Relaxed structures from a DFT study of interstitial P in Si3N4 (P31c)

They can include metastable forms and reference structures, such as a clean host or a free molecule. Learned potentials proposed many of the starting structures, and made any amorphous part.

A periodic cell (N48PSi36, charge -5), relaxed in r2SCAN with forces of up to 0.13 eV/Å left:
85
Lattice="3.8763 -6.7139 5.6197 -7.7525 0 5.6197 -3.8763 -6.7139 -5.6197" pbc="T T T"
N -3.885 -6.719 -3.968
N -2.666 -8.874 -2.582
N -2.553 -4.636 -2.646
N -6.297 -6.71 -2.527
N -5.143 -4.268 -1.571
N -8.932 -6.605 -1.353
N -1.726 -11.128 -1.289
N -5.002 -9.398 -1.3
N -0.984 -6.443 -1.278
N -1.228 -2.542 -1.256
Si -3.585 -8.395 -1.179
N -3.808 -6.716 -1.173
Si -2.525 -5.604 -1.18
Si -5.438 -5.878 -0.791
Si -1.343 -9.992 -0.041
Si -6.193 -9.341 0.003
Si -0.202 -7.287 -0.009
Si -7.859 -7.046 0.047
P -7.316 -4.857 0.016
Si -2.345 -2.898 0.038
N -6.075 -7.361 0.143
Si -5.365 -3.593 0.088
N -2.613 -8.84 0.198
N -2.499 -4.6 0.21
N -1.165 -10.829 1.441
Si -3.788 -5.054 1.377
N -0.99 -7.077 1.536
Si 0.302 -11.735 1.647
N -5.533 -9.146 1.641
Si -2.541 -7.863 1.644
N -8.785 -7.059 1.601
N -1.667 -2.323 1.55
Si -10.316 -7.838 1.669
Si -5.426 -7.432 1.711
N -3.838 -6.791 1.725
Si -1.661 -0.583 1.716
N -4.906 -3.788 1.843
N -3.842 -11.231 2.519
N -0.001 -4.502 2.469
Si -2.249 -10.558 2.786
Si -0.255 -6.173 2.825
Si -7.941 -6.143 2.801
N -7.722 -4.432 2.767
Si 1.547 -3.835 2.807
Si -1.401 -3.497 2.797
Si -4.039 -12.927 2.894
Si -5.182 -10.227 2.873
N -2.627 -4.685 2.941
Si -6.148 -3.742 2.945
Si -9.087 -3.421 2.866
N -6.513 -11.33 3.044
N -2.675 -8.872 3.011
N -6.288 -6.671 3.013
N 1.404 -6.701 3.028
N -6.641 -2.084 3.067
N -5.06 -9.253 4.327
Si -6.451 -12.356 4.437
N -1.027 -6.415 4.368
Si -2.567 -5.533 4.426
Si -3.525 -8.407 4.463
N -3.865 -6.698 4.477
Si 2.189 -6.151 4.484
Si -5.483 -6.122 4.46
N -5.584 -4.397 4.459
Si -7.491 -1.67 4.498
N -7.722 -8.973 5.296
N -3.962 -2.173 5.349
N -0.04 -9.023 5.402
Si -6.136 -9.644 5.618
Si -0.266 -7.359 5.659
Si -5.229 -3.231 5.672
N -6.583 -11.316 5.81
N -2.585 -8.746 5.831
N -6.313 -6.757 5.841
N -2.694 -4.494 5.804
N 1.39 -6.764 5.86
N -6.574 -2.13 5.88
N -5.557 -9.039 7.166
N -1.022 -7.005 7.191
Si -3.531 -4.974 7.23
N -5.031 -4.079 7.191
Si -2.54 -7.825 7.273
Si -5.491 -7.291 7.273
N -3.874 -6.684 7.282
N -3.94 -6.696 10.108
